| Compound | Symmetry | System | Theory | Result | experiment |
|---|---|---|---|---|---|
| yttrium orthoniobate | #12 | - | PBEsol | static dielectric constant ε_0 98 | - |
| ZrPdIn2 | P4/mmm | - | PET-MAD-S 1.6 (machine-learned potential) | elastic tensor component C44 68.38 GPa; Hill-averaged Poisson ratio 0.319; aggregate compressional wave velocity V_P 4.212 km s⁻¹; S-wave velocity of the polycrystalline material 2.171 km s⁻¹; Debye temperature from elastic wave velocities 268.6 K | - |
| gadolinium copper oxide (GdCuO2) | #194 | - | r2SCAN | mean atomic volume 16 Å3/atom | - |
| MgYPd4 | F-43m | - | LDA | mean atomic volume 17 Å3/atom | - |
| indium gallium aluminum phosphide (InGaAl2P4) | #25 | - | PET-MAD-S 1.6 (machine-learned potential) | mean atomic volume 22 Å3/atom | - |
| BiSbTe3 | #10 | pressurized to 1 GPa | HSE06+D3(BJ) | mean atomic volume 31 Å3/atom | - |
| Ba2AuO3 | Immm | - | PBEsol | incompressibility 87 GPa | - |
| wurtzite CdTe | P63mc | +1% biaxial strain in the (11-20) plane | r2SCANh+SOC | mean atomic volume 35 Å3/atom | unstrained CdTe (F-43m): volume 34.01 Å³/atom (diffraction) |